[r²SCAN+rVV10] monoclinic Al4 Co2 Cu1 Ru1 in C2/m, #12, nickel incorporated on the cobalt sublattice (Ni_Co), 1 of 8 replaced: average DOS within approximately ±0.4 eV of the Fermi level = 0.362 states/eV per atom
[HISS] (112̄0)-oriented rhombohedral Cd1 S4 Zn3 surface in R3m, #160, film thickness 3.9 Å (remark: doubtful: it includes the strain energy of another functional's geometry): surface formation energy = 0.35 J/m²
[MACE-MPA-0+D3(BJ) (machine-learned potential)] BaSiO3 in P212121, Se substituting for O (site 2 of 3), 1 in 24: substitutional energy = 3.76 eV
[r²SCAN+rVV10] (100)-oriented orthorhombic C4 Ni1 Sc3 surface in Immm, #71, film thickness 5.1 Å: average DOS within approximately ±0.2 eV of the Fermi level = 0.609 states/eV per atom
[B3PW91] trigonal Co1 O6 Sb2 in P3̄1m, #162 (remark: not the ground state): calculated largest eigenvalue gap in the neighborhood of the Fermi level = 3.167 eV, calculated HOMO-LUMO gap = 3.167 eV, max. atomic spin moment ms = 2.757 Bohr magnetons [expt.: Co1 O6 Sb2 (P42/mnm): optical gap = 1.82 eV (powder, UV-visible spectroscopy), ordered moment = 3.3 μB (for Co, give or take 0.2, extrapolated to 0 K, by neutron diffraction)]
[PBEsol] Ba2CoPtO6 in I4/mmm, W substituting for Pt, 1 in 4 (remark: not the ground state): a-axis length = 5.635 angstrom, cell length c = 7.969 angstrom, average of the 6 shortest interatomic distances from the doping site = 1.923 angstrom, per-atom volume change ΔV/V0 = 0.380 %
[sX-LDA] (110)-oriented tetragonal Al2 Bi1 Sb1 surface in I4̄2d, #122, film thickness 17.7 Å (remark: doubtful: it includes the strain energy of another functional's geometry): surface formation energy = 0.63 J/m²
[r²SCAN] Rb2PdH2 in I4/mmm, (001) surface, 12.7 Å film: E_vac − E_VBM = 1.86 eV
[WC] (100)-oriented tetragonal Mo1 Nb2 surface in I4/mmm, #139, film thickness 8.0 Å (remark: doubtful: it includes the strain energy of another functional's geometry): surface formation energy = 3.03 J/m²
[vdW-DF3-opt2] (100)-oriented monoclinic Ba4 Ca2 Sr3 surface in C2/m, #12, film thickness 9.0 Å: vacuum work function = 2.53 eV
[HSE06] trigonal K3 O14 V5 in P31m, #157: calculated largest eigenvalue gap in the neighborhood of the Fermi level = 3.529 eV, calculated HOMO-LUMO gap = 3.529 eV
[HSE06] tetragonal Ca1 Ge3 Rh1 in I4mm, #107: average DOS within approximately ±0.4 eV of the Fermi level = 0.308 states/eV per atom
[SOGGA] tetragonal Ce1 Mg2 Si2 in P4/mmm, #123: average volume per atom = 19.9 A^3/atom [expt.: volume = 20.83 Å³/atom (diffraction)]
[HSE06] orthorhombic Al2 Mg3 Zn9 in Immm, #71: average DOS within approximately ±0.4 eV of the Fermi level = 0.257 states/eV per atom
[r²SCAN+SOC] tetragonal Bi1 In1 Pt5 in P4/mmm, #123, antimony incorporated on the bismuth sublattice (Sb_Bi), 1 of 4 replaced: average DOS within approximately ±0.4 eV of the Fermi level = 0.342 states/eV per atom
[PBEsol] rhombohedral Li4 N2 Zn1 in R3̄m, #166, neutral interstitial oxygen (Oᵢ), 28-site supercell: calculated largest eigenvalue gap in the neighborhood of the Fermi level = 0.910 eV, calculated HOMO-LUMO gap = 0.910 eV
[HSE12s] SrMgPd4Sn2 in R-3m, (11-20) surface, 6.8 Å film: calculated band gap = 0.00 eV
[HSE06] ceria (CeO2) in Fm-3m, C substituting for O, 3.85% C (remark: doubtful): calculated largest eigenvalue gap in the neighborhood of the Fermi level = 1.333 eV [expt.: undoped CeO2 (fluorite, Fm-3m): band gap = 3.2 eV (single crystal, UV-visible absorption)]
[PET-MAD-S 1.6+D3(BJ) (machine-learned potential)] ZrSnSe4 in Cmc21: formation energy per atom = -0.96 eV atom⁻¹
[optB88-vdW] rhombohedral Ni4 O8 Sr1 in R3̄m, #166: spin polarization near EF = 49.95 %
[N12] tetragonal C2 Si1 Ti1 in P4̄m2, #115, boron incorporated on the carbon sublattice (B_C), 1 of 16 replaced: total spin magnetic moment of the cell = 1 Bohr magnetons, max. atomic spin moment ms = 0.241 Bohr magnetons
[PET-OMat-S (machine-learned potential)] orthorhombic Al1 Au1 Cu1 in Ama2, #40, palladium incorporated on the gold sublattice (Pd_Au), 1 of 12 replaced: substitutional energy = -0.70 eV
[MACE-MPA-0 (machine-learned potential)] trigonal Ag6 Ba2 In1 in P3̄m1, #164: minimum optical phonon frequency ω_min at the Γ point (imaginary modes negative) = 50.73 1/cm
[r²SCAN] monoclinic Ag1 Au3 Ca2 Ge2 S4 Se4 in P2, #3: hole effective mass (harmonic mean over directions) = 0.592 m₀
[HSE06] (110)-oriented orthorhombic Ag3 Au8 Ga2 surface in Cmmm, #65, film thickness 13.9 Å: vacuum work function = 4.54 eV
[r²SCAN] Sr3IrO6 in P21/c, neutral Sr vacancy (8-fold site), 40-atom cell (remark: not the ground state): average outward breathing displacement of the defect's nearest neighbours = 0.282 angstrom, largest displacement of a host atom = 0.923 angstrom
[PBEsol] Mn4AuC2As in P-6m2: average DOS within approximately ±0.2 eV of the Fermi level = 0.479 states/eV per atom, spin polarization near EF = -44.84 %, VRH shear modulus G = 88.62 GPa, isotropic Young's modulus in the Voigt–Reuss–Hill (VRH) scheme = 232.2 GPa, elastic stiffness constant C11 = 319.6 GPa, elastic stiffness constant C12 = 131.4 GPa
[PET-OMat-S (machine-learned potential)] orthorhombic Ba1 O4 Sr1 V1 in Cmcm, #63: average volume per atom = 14.9 A^3/atom
[HSEsol] YRhAl4Ge2 in R-3m, (11-20) surface, 4.1 Å film: calculated band gap = 0.00 eV
[r²SCAN] Mo3Te4 in R-3, Cd substituting for Mo, 1 in 12: a-axis length = 10.59 angstrom, cell length c = 11.79 angstrom, average of the 9 shortest interatomic distances from the doping site = 2.987 angstrom, per-atom volume change ΔV/V0 = 0.550 %
[HSE06] Ni2Si in P4/nmm, (100) surface, 5.1 Å film: calculated band gap = 0.00 eV [expt.: bulk Ni2Si (Pnma): band gap = 0 eV (metallic, no gap)]
[r²SCAN+D3(BJ)-ATM] trigonal Ca2 Pt6 Si3 in P31m, #157, tin incorporated on the silicon sublattice (Sn_Si), 1 of 9 replaced: average DOS within approximately ±0.4 eV of the Fermi level = 0.364 states/eV per atom